At the GGA-PBEsol level, ZrRb₂Br₅Cl in I4mm, no. 107 shows a cell volume per atom of 32.6 A^3/atom.

At the r2SCAN+D3(BJ) level, Y4SeS2 in R-3m shows a cell volume per atom of 23.8 A^3/atom.

At the GGA-PBEsol level, GaRh₃ in I4/mmm, no. 139 shows a cell volume per atom of 13.7 A^3/atom.

At the GGA-PBEsol level, CaRuO₃ (calcium ruthenium trioxide) in P6₃22, no. 182 shows a cell volume per atom of 13.1 A^3/atom. When CaRuO3 (Pnma) is measured, the volume is 11.29 Å³/atom (diffraction).